When rhombohedral bismuth(III) iodide is calculated with HSE06+D3(BJ), the bulk modulus is 15 GPa. Experimentally, it has a bulk modulus of 14 GPa (trigonal layered R-3, synchrotron XRD in diamond anvil cell).

When Pt5Cu6Zn in Immm is calculated with PBEsol, the bulk modulus is 212 GPa.